monoclinic BiFeO3 in Pm was studied in PBEsol (remark: not the ground state), where its volume per atom equals 13.4 A^3/atom. In the lab, BiFeO3 (R3c) shows a volume of 12.46 Å³/atom (298 K, diffraction). Within LDA, SiGeS2Se2 in P1 is found to have a volume per atom of 23.1 A^3/atom. Within PET-MAD-S 1.6+D3(BJ) (machine-learned potential), cubic CaBeSi in F-43m is found to have a volume per atom of 20.2 A^3/atom. orthorhombic Nb2CN in Amm2 was studied in PBEsol, where its volume per atom equals 11.6 A^3/atom. Within r2SCAN, orthorhombic ordered In0.8Al0.2N in Imm2 (-1.2% axial strain in the [010] direction) is found to have a volume per atom of 14.4 A^3/atom. Cu3NiAl8 in Pm-3m was studied in r2SCAN, where its volume per atom equals 15.5 A^3/atom. rhombohedral V6WO12 in R-3 was studied in PBEsol, where its volume per atom equals 9.9 A^3/atom. rhombohedral Rb3LaCl6 in R-3 was studied in SevenNet-0 (machine-learned potential), where its volume per atom equals 38.3 A^3/atom.